Computed values

mBEEF run on Pb4 S3 Se1 (P-1) finished: computed widest DOS gap near the Fermi level EF = 0.844 eV, computed energy separation between the highest filled and lowest empty states = 0.844 eV
HISS run on MgZn2O3 (P-3m1) finished: computed smallest direct gap = 4.830 eV; vs observed: MgZn2O3 (alloy, P63mc): band gap = 3.99 eV (film, optical transmission)
HSE12+SOC run on Ba2PI (R-3m), (11-20) surface, 9.4 Å film finished: conduction band minimum below the vacuum level = 1.44 eV
LDA run on Ga4 Y3 Zn2 (C2/m) finished: DOS near EF (about ±0.4 eV) = 0.503 states/eV per atom
r2SCAN run on YAlGe (I4/mmm), La substituting for Y, 1 in 10 finished: substitution energy E_sub = 0.28 eV
LDA run on (110) Ni1 Pt3 surface (Pmmm), 4.4-Å-thick slab (remark: doubtful) finished: spin polarization P close to the Fermi level = -36.61 %
HSE06 run on Ca1 Cu1 Ga1 La1 (F-43m) (remark: doubtful: it includes the strain energy of another functional's geometry) finished: E_f = -0.36 eV atom⁻¹
PBEsol+SOC run on Cd2 Mg2 S3 Se1 (Cm), neutral Mg-site vacancy (V_Mg) (next to 3 S and 1 Se), 32 atoms/cell (remark: doubtful: the moment doesn't fit the electron count, so bands are partly filled on this k-mesh) finished: computed widest DOS gap near the Fermi level EF = 0.997 eV, computed energy separation between the highest filled and lowest empty states = 0.000 eV
PBEsol run on Ca1 Pd6 Y1 (P-6m2), neutral Y self-interstitial (Y_i), 24 atoms/cell finished: DOS near EF (about ±0.4 eV) = 0.381 states/eV per atom
PBEsol run on Ge1 Mg1 Pd1 Pt1 (F-43m), Al-on-Ge substitution (Al_Ge), 1 out of 8 finished: DOS near EF (about ±0.4 eV) = 0.430 states/eV per atom
BEEF-vdW run on La1 Pt8 Sr3 (Cm), neutral Sr-site vacancy (V_Sr) (next to 3 La, 12 Pt and 1 Sr), 36-atom host supercell, chemical potentials taken from the elemental phases (remark: doubtful: it includes the strain energy of another functional's geometry) finished: defect formation enthalpy ΔHf = 1.22 eV
HSE06 run on (110) Ir1 La2 Pd1 surface (Fm-3m), 7.6-Å-thick slab (remark: doubtful: it includes the strain energy of another functional's geometry) finished: γ_surf = 0.90 J/m2
r2SCAN+rVV10 run on zinc-blende ZnS (F-43m), Pb substituting for Zn, 1 in 16 finished: substitution energy E_sub = 2.08 eV
BEEF-vdW run on Al3 Ga2 Zn3 (R-3m) (remark: doubtful: the cell and its end members may not have kept one structure) finished: Zn3Ga5–Zn3Al5 mixing energy (R-3m endmembers as reference) = 14.68 meV/atom
r2SCAN run on H8 K1 N3 (C222_1), neutral H-site vacancy (V_H) (site 1 of 4), 48 atoms/cell finished: average outward displacement of the defect's nearest neighbors = 0.050 Å, maximum host-atom displacement = 0.526 Å
PBEsol run on Fe1 Sc1 Si1, (100) slab, thickness ≈ 10 Å, indices referred to the ordered cell, Mn substituted for the outermost Fe finished: work function Φ = 4.02 eV
HSE06 run on Ni2 Pd1 Si2 (P4/mbm), neutral Ni-site vacancy (V_Ni), 30 atoms/cell finished: DOS near EF (about ±0.4 eV) = 0.126 states/eV per atom
HISS run on (001) F4 Li1 Y1 surface (I4_1/a), 13.3-Å-thick slab finished: valence band maximum below the vacuum level = 11.24 eV
HISS+SOC run on (11-20) Au2 Sb1 Sn1 surface (R3m), 6.2-Å-thick slab finished: work function Φ = 4.65 eV
HSE06 run on (110) La2 Mg1 surface (P4/mmm), 10.6-Å-thick slab finished: work function Φ = 3.02 eV
r2SCAN run on As4 La2 Ni1 Rh3 (P-4m2) finished: E_f = -1.01 eV atom⁻¹
r2SCAN run on TiCoNiZn (F-43m), Pd substituting for Co, 1 in 8 (remark: doubtful) finished: substitution energy E_sub = -2.09 eV
r2SCAN run on Ti4Hf3C3N4 (I4mm) finished: unit cell dimension a = 3.140 Å, lattice parameter c = 30.78 Å
MACE-MPA-0 (machine-learned potential) run on antiperovskite Co3PdN, neutral Pd-site vacancy (V_Pd), 40-atom host supercell, chemical potentials taken from the elemental phases finished: defect formation enthalpy ΔHf = 1.54 eV
r2SCAN run on ScAlN2, (001) film, about 8 Å thick ({100} on the underlying cubic axes) finished: computed smallest direct gap = 1.186 eV
PBEsol run on Co3CuNi4 (P2/m) finished: magnetization M = 0.92 μB per atom
r2SCAN run on HfTiS4 (P21), (100) surface, 17.4 Å film finished: γ_surf = 0.54 J/m2
r2SCAN run on (110) Ga2 In3 Te5 surface (I4/mmm), 9.1-Å-thick slab finished: work function Φ = 4.68 eV
HSE06 run on Cd2 Mg2 S3 Te1 (R3m), As-on-Te substitution (As_Te), 1 out of 4 (remark: doubtful) finished: computed widest DOS gap near the Fermi level EF = 1.048 eV, total spin magnetic moment of the cell = 0.000 Bohr magnetons, largest local spin magnetic moment μ_spin = 0.000 Bohr magnetons
r2SCAN+rVV10 run on Cd1 Cs4 Pb2 Zn1 (C2/m) finished: computed widest DOS gap near the Fermi level EF = 0.580 eV, computed energy separation between the highest filled and lowest empty states = 0.580 eV
PBEsol run on Ba2CrO3F (P4/nmm) finished: atomic volume = 15.2 Å^3/atom
HSEsol run on Cr1 I1 Se1 (Pmmn), 2D sheet, 2 ML finished: magnetization M = 1.00 μB per atom